NiPtHf2Si4 in Pm, +1.5% (001) biaxial strain, out-of-plane dimension fixed
functional: AM05
near-Fermi-level density of states (DOS, window half-width ≈ 0.2 eV): 0.305 states/eV per atom
elastic strain energy: 7.767 meV per atom
half-trace of the in-plane stress tensor (compression negative): 5.621 GPa

GaZr6P2 in P-62m, under biaxial strain of +1.5% in the (0001) plane
functional: HSE
near-Fermi-level density of states (DOS, window half-width ≈ 0.2 eV): 0.220 states/eV per atom
elastic strain energy: 6.930 meV per atom
half-trace of the in-plane stress tensor (compression negative): 3.805 GPa

GaFe2Mn in P4/mmm
functional: HISS
near-Fermi-level density of states (DOS, window half-width ≈ 0.2 eV): 0.277 states/eV per atom
spin polarisation in the vicinity of the Fermi level: -6.18 %
maximum atom-resolved spin moment: 4.082 μB

W5AlTa4 in P4/mmm, under biaxial strain of -2.4% in the (100) plane
functional: HSE
near-Fermi-level density of states (DOS, window half-width ≈ 0.2 eV): 0.537 states/eV per atom
elastic strain energy: 24.14 meV per atom
half-trace of the in-plane stress tensor (compression negative): -10.34 GPa

IrMo2Ge2 in P4/mbm
functional: MS0
near-Fermi-level density of states (DOS, window half-width ≈ 0.2 eV): 0.877 states/eV per atom

In3Al2N4Sb in R3m, at 4.5 GPa
functional: DFT-LDA
near-Fermi-level density of states (DOS, window half-width ≈ 0.2 eV): 0.170 states/eV per atom

Al6W2Mo in C222, P = 6 GPa
functional: TM
near-Fermi-level density of states (DOS, window half-width ≈ 0.2 eV): 0.683 states/eV per atom

TaCo in P4/mmm
functional: r²SCAN
remark: not the ground state
near-Fermi-level density of states (DOS, window half-width ≈ 0.2 eV): 0.303 states/eV per atom
mean magnitude of the group velocity on the Fermi surface: 4.698 10⁵ m/s
spin polarisation in the vicinity of the Fermi level: 35.49 %
maximum atom-resolved spin moment: 1.671 μB

ReHf2S3Se3 in Cm
functional: r2SCAN+D3(BJ)-ATM
near-Fermi-level density of states (DOS, window half-width ≈ 0.2 eV): 0.169 states/eV per atom

In2Ni3Pd2 in C2/m, +1.5% shear deformation between [100] and [010]
functional: GGA-PBEsol
near-Fermi-level density of states (DOS, window half-width ≈ 0.2 eV): 0.708 states/eV per atom
elastic strain energy: 0.664 meV per atom
shear stress component: 1.017 GPa

PtB (platinum monoboride) in I4/mmm, +5.4% shear deformation between [110] and [001]
functional: rSCAN
near-Fermi-level density of states (DOS, window half-width ≈ 0.2 eV): 0.096 states/eV per atom

NiZrAs in Cmcm, under biaxial strain of +1.6% in the (001) plane
functional: r²SCAN
near-Fermi-level density of states (DOS, window half-width ≈ 0.2 eV): 0.790 states/eV per atom

Al3Zn3Ag2 in R32
functional: OFR2
remark: doubtful
near-Fermi-level density of states (DOS, window half-width ≈ 0.2 eV): 0.176 states/eV per atom

ordered TaRuSi0.5Ge0.5 in Pm
functional: r2SCAN+rVV10
near-Fermi-level density of states (DOS, window half-width ≈ 0.2 eV): 0.679 states/eV per atom

Ga3BN3Sb in Cm, at 9 GPa
functional: v2-sregTM
near-Fermi-level density of states (DOS, window half-width ≈ 0.2 eV): 0.220 states/eV per atom

W2Co2NiRh in C2
functional: r2SCAN+SOC
near-Fermi-level density of states (DOS, window half-width ≈ 0.2 eV): 0.960 states/eV per atom

TiWS3Se in R3m
functional: HSE06+D3(BJ)
near-Fermi-level density of states (DOS, window half-width ≈ 0.2 eV): 0.195 states/eV per atom

Sb4GaAs5 in I-4, fixed In4GaAs5 cell
functional: DFT-LDA
near-Fermi-level density of states (DOS, window half-width ≈ 0.2 eV): 0.523 states/eV per atom

AlPtYGe in Cmcm, fixed LaPtAlGe cell
functional: r²SCAN
near-Fermi-level density of states (DOS, window half-width ≈ 0.2 eV): 0.566 states/eV per atom

Sb2CuTe4 in P3m1
functional: r2SCAN+rVV10
near-Fermi-level density of states (DOS, window half-width ≈ 0.2 eV): 0.436 states/eV per atom

MnTe (manganese monotelluride) in P63/mmc
functional: DFT-LDA
remark: not the ground state; doubtful: it relaxed to a cell whose proportions differ from the given one's by over 8%
near-Fermi-level density of states (DOS, window half-width ≈ 0.2 eV): 0.953 states/eV per atom
mean magnitude of the group velocity on the Fermi surface: 3.243 10⁵ m/s
maximum atom-resolved spin moment: 0.000 μB
measured: ordered moment 4.62 μB (for Mn, at 2 K, by neutron diffraction, on a single crystal)

ordered Hf0.5Ti0.5Zr2Si2 in P4/m, under biaxial strain of +2% in the (001) plane
functional: GGA-PBEsol
near-Fermi-level density of states (DOS, window half-width ≈ 0.2 eV): 0.860 states/eV per atom
elastic strain energy: 9.904 meV per atom
half-trace of the in-plane stress tensor (compression negative): 4.318 GPa

InCuIrTi in F-43m, under biaxial strain of -1.6% in the (111) plane
functional: GGA-PBEsol
near-Fermi-level density of states (DOS, window half-width ≈ 0.2 eV): 0.827 states/eV per atom
mean magnitude of the group velocity on the Fermi surface: 2.890 10⁵ m/s
elastic strain energy: 6.358 meV per atom
half-trace of the in-plane stress tensor (compression negative): -4.036 GPa

Zr2B3 in Cmcm, +2% uniaxial strain along [001], other dimensions held
functional: HSE
near-Fermi-level density of states (DOS, window half-width ≈ 0.2 eV): 0.245 states/eV per atom
elastic strain energy: 7.103 meV per atom
tension-positive uniaxial stress: 9.935 GPa

Sn4SiGe3 in R3m
functional: MS1
near-Fermi-level density of states (DOS, window half-width ≈ 0.2 eV): 0.103 states/eV per atom

Ag3RhSr4 in R-3m
functional: HSE
near-Fermi-level density of states (DOS, window half-width ≈ 0.2 eV): 0.457 states/eV per atom

NbMn2Te6 in C2/m, -1.6% biaxial strain in the (010) plane
functional: r2SCAN+rVV10
near-Fermi-level density of states (DOS, window half-width ≈ 0.2 eV): 0.567 states/eV per atom
spin polarisation in the vicinity of the Fermi level: 5.49 %
maximum atom-resolved spin moment: 3.288 μB

Co4Ni4N in I4/mmm, +2.4% uniaxial strain along [001]
functional: MS1
near-Fermi-level density of states (DOS, window half-width ≈ 0.2 eV): 0.608 states/eV per atom
spin polarisation in the vicinity of the Fermi level: -51.85 %
maximum atom-resolved spin moment: 1.703 μB

WSi in P213
functional: AM05
near-Fermi-level density of states (DOS, window half-width ≈ 0.2 eV): 0.570 states/eV per atom

C2Si3 in Imma
functional: r²SCAN
near-Fermi-level density of states (DOS, window half-width ≈ 0.2 eV): 0.180 states/eV per atom

AgNiTi4 in P4/mmm
functional: OFR2
near-Fermi-level density of states (DOS, window half-width ≈ 0.2 eV): 0.699 states/eV per atom

W2TaS6 in Cm, +1.6% [010] uniaxial strain, lateral dimensions fixed
functional: GAM
near-Fermi-level density of states (DOS, window half-width ≈ 0.2 eV): 0.293 states/eV per atom